Simulation summary

| formula | symmetry | case | lab value | functional | remark | result |
|---|---|---|---|---|---|---|
| ScAuSe2 | R3m | - | - | DFT (PBEsol) | doubtful: the gap is so narrow that the bands may be crossed or inverted | calculated band gap 0.12 eV |
| tetragonal KNbO3 | - | -2% strain applied along the [001] axis | unstrained KNbO3 (Amm2): electronic permittivity = 4.69, refractive index = 2.3; unstrained KNbO3 (orthorhombic, Amm2): size of the birefringence = 0.1323 (single crystal, at 1064 nm) | HLE16 | - | mean electronic relative permittivity 5.817; long-wavelength refractive index (mean over directions) 2.412; birefringence (extraordinary less ordinary index) -0.268 |
| AlSb | P63/mmc | +1% biaxial strain in the (0001) plane | unstrained AlSb (F-43m): band gap = 1.65 eV (indirect) | hybrid DFT (HSE06) | - | calculated band gap 0.00 eV |
| ZrTiAg2Cu2In2 | P-4m2 | - | - | DFT (r2SCAN) | - | phonon-limited resistivity at 300 K 25.1 μΩ cm |
| MgBePb2As4 | I-4 | - | - | BEEF-vdW | - | volume 27.4 Å³/atom |
| LiICl2 | P6_3/mmc | - | - | hybrid DFT (HSE06) | - | mean electron mass 0.53 m_e |
| TaIrAl | I4mm | - | - | DFT (PBEsol) | - | energy of formation -0.60 eV/atom |
| Ge4SnSSe4 | R3m | +1.5% strain applied along the [1-100] axis | - | DFT (PBEsol) | - | lowest optical phonon at the zone centre (negative if imaginary) 41.29 cm⁻¹ |
| metacinnabar (HgS) | - | - | volume = 25.05 Å³/atom (diffraction) | PET-OMat-S+D3(BJ) (machine-learned potential) | - | volume 25.9 Å³/atom |
| NiMoO3 | R-3 | biaxial ε∥ = +2%, (0001) plane | - | PBEsol+DMFT | - | largest lasting moment of a d shell in the paramagnet 1.765 μB; largest instantaneous moment of a d shell 1.857 μB |
| VCu3 | Pm-3m | on the lattice of VIr3 | - | rSCAN | - | calculated band gap 0.00 eV |
| TiOsTe | F-43m | - | - | DFT (PBEsol) | without LO-TO splitting | top optical phonon 227 cm-1 |
| Mg4Ag3In | P4/mmm | - | - | PET-OMAD-S (machine-learned potential) | without LO-TO splitting | top optical phonon 255 cm-1 |
| RbKAs2F8 | C2 | - | - | DFT (r2SCAN) | - | energy of formation -2.56 eV/atom |
| Zr2AgAl | P4/mmm | +1% strain applied along the [110] axis | - | MS-B86bl | - | calculated band gap 0.00 eV |
| K2PbF2Cl2 | I4/mmm | - | - | SevenNet-l3i5 (machine-learned potential) | - | lowest optical phonon at the zone centre (negative if imaginary) -66.87 cm⁻¹ |
| Ca2Mg3Pd2 | C2/m | biaxial ε∥ = +2%, (001) plane | - | DFT (PBEsol) | without LO-TO splitting | top optical phonon 280 cm-1 |
| HfRhPtAu | Pmmm | - | - | DFT (LDA) | - | volume 15.5 Å³/atom |
| ZrTiW2Si2 | P4mm | - | - | WC | doubtful: it includes the strain energy of another functional's geometry | energy of formation -0.50 eV/atom |
| Na3EuBi2S6 | C2/m | - | - | hybrid DFT (HSE06) | - | volume 23.8 Å³/atom |
| Sr2Mg2PdPtSi4 | C222 | under biaxial strain of +2.25% in the (100) plane, other dimensions fixed | - | DFT (PBEsol) | - | density of states within about 0.2 eV of the Fermi level 0.335 states/eV per atom; energy relative to the unstrained cell 12.20 meV/atom; mean in-plane stress, positive in tension 4.327 GPa |
| Cu3Pt | I4/mmm | - | - | DFT (LDA) | - | volume 12.0 Å³/atom |
| Pt2Ge3S2Se3 | R3m | at 0.5 GPa | - | DFT (r2SCAN) | without LO-TO splitting | top optical phonon 251 cm-1 |
| Ag2CaCl4 | C2/m | - | - | AM05 | - | calculated band gap 2.42 eV |